* monoclinic manganese metavanadate [C2/m]: r2SCAN+U calculated minimum vertical gap between the valence and conduction bands 1.76 eV
* cubic K₃AgO [Pm3̄m]: HSE06 hybrid DFT calculated minimum vertical gap between the valence and conduction bands 1.48 eV
* rhombohedral TlLuS₂ [R3̄m]: HSE06 hybrid DFT calculated minimum vertical gap between the valence and conduction bands 3.22 eV
* monoclinic Ag₃Ni₂Cl₁₀ [C2/m]: r2SCAN+U+rVV10 calculated minimum vertical gap between the valence and conduction bands 0.56 eV
* orthorhombic KLi₂Bi [Pmmn]: HSE06 hybrid DFT calculated minimum vertical gap between the valence and conduction bands 0.77 eV, density 3.75 g/cm³, energy relative to the most stable decomposition products -12 meV atom⁻¹
* orthorhombic K₂PdBi₂ [Cmcm]: DFT (PBE) calculated minimum vertical gap between the valence and conduction bands 0.25 eV
* orthorhombic TlBiKrO₂ [Cmcm]: HSE06 hybrid DFT calculated minimum vertical gap between the valence and conduction bands 3.30 eV
* monoclinic CdAl₂SnN₄ [Pc]: HSE06 hybrid DFT calculated minimum vertical gap between the valence and conduction bands 2.57 eV
* monoclinic phosphorus trichloride [P2₁]: r2SCAN+D4 calculated minimum vertical gap between the valence and conduction bands 4.47 eV
* tetragonal Na₂TiN₂ [P4₂/mcm]: HSEsol calculated minimum vertical gap between the valence and conduction bands 3.21 eV, density 2.24 g/cm³, energy relative to the most stable decomposition products 124 meV atom⁻¹
* cubic potassium thioantimonate [I4̄3m]: HSEsol calculated minimum vertical gap between the valence and conduction bands 3.54 eV, density 2.69 g/cm³, energy relative to the most stable decomposition products 7 meV atom⁻¹
* trigonal GeSbI₂ [P3̄m1]: HSE06 hybrid DFT calculated minimum vertical gap between the valence and conduction bands 0.40 eV
* cubic Rb₂NaTlF₆ [Fm3̄m]: HSE06 hybrid DFT calculated minimum vertical gap between the valence and conduction bands 5.70 eV, density 4.87 g/cm³, energy relative to the most stable decomposition products -25 meV atom⁻¹
* monoclinic Ge₂SiSe₃ [Cm]: HSE06 hybrid DFT calculated minimum vertical gap between the valence and conduction bands 0.46 eV
* trigonal BaMg₂P₂ [P3̄m1]: HSE06 hybrid DFT calculated minimum vertical gap between the valence and conduction bands 2.50 eV
* KBaBi [F-43m]: HSE06 hybrid DFT calculated minimum vertical gap between the valence and conduction bands 1.73 eV
* Ag4P2O7 [C2]: r2SCAN meta-GGA calculated minimum vertical gap between the valence and conduction bands 1.50 eV
* SrTiWO6 [F-43m]: HSE06 hybrid DFT calculated minimum vertical gap between the valence and conduction bands 2.54 eV
* tetragonal vanadium(III) phosphate [I4̄]: r2SCAN+U calculated minimum vertical gap between the valence and conduction bands 2.49 eV
* orthorhombic calcium lanthanum sulfide [Cmc2₁]: r2SCAN meta-GGA calculated minimum vertical gap between the valence and conduction bands 2.13 eV [lab value: CaLa2S4 (Th3P4 type, I-43d): band gap 2.7 eV (powder)]
* Tl2HgSe4 [Cmc21]: HSE06 hybrid DFT calculated minimum vertical gap between the valence and conduction bands 0.73 eV
* triclinic HfTaTeI₇ [P1̄]: HSE06 hybrid DFT calculated minimum vertical gap between the valence and conduction bands 0.98 eV
* tetragonal Li₂PbGeS₄ [I4̄2m]: r2SCANh calculated minimum vertical gap between the valence and conduction bands 3.22 eV, calculated band gap with SOC 2.29 eV, density 4.21 g/cm³, energy relative to the most stable decomposition products -14 meV atom⁻¹ [lab value: band gap 2.41 eV (tetragonal), density 4.244 g/cm³ (tetragonal, 173 K, calculated from X-ray cell)]
* triclinic TlInSi₂Se₆ [P1]: HSE06 hybrid DFT calculated minimum vertical gap between the valence and conduction bands 3.30 eV
* NaCrF6 [R-3]: r2SCAN meta-GGA calculated minimum vertical gap between the valence and conduction bands 0.57 eV
* tetragonal cadmium fluoride [P4₂/mnm]: HSE06 hybrid DFT calculated minimum vertical gap between the valence and conduction bands 4.98 eV, density 5.37 g/cm³ [lab value: CdF2 (Fm-3m): smallest direct gap 8.4 eV, density 6.382 g/cm³ (293 K)]
* tetragonal MgHfF₆ [P4/mmm]: r2SCAN0 calculated minimum vertical gap between the valence and conduction bands 8.77 eV, density 4.16 g/cm³, energy relative to the most stable decomposition products 91 meV atom⁻¹
* trigonal LiAgPdI₆ [P312]: HSE06 hybrid DFT calculated minimum vertical gap between the valence and conduction bands 0.77 eV
* tetragonal antimony phosphate [I4₁]: HSE06 hybrid DFT calculated minimum vertical gap between the valence and conduction bands 4.57 eV
* tetragonal Mg₄ReN₅ [I4̄]: HSE06 hybrid DFT calculated minimum vertical gap between the valence and conduction bands 3.20 eV
* monoclinic Au₃ScCl₆ [C2/m]: HSE06 hybrid DFT calculated minimum vertical gap between the valence and conduction bands 3.02 eV
* tetragonal CaFeMo₂O₈ [I4̄]: r2SCAN meta-GGA calculated minimum vertical gap between the valence and conduction bands 0.81 eV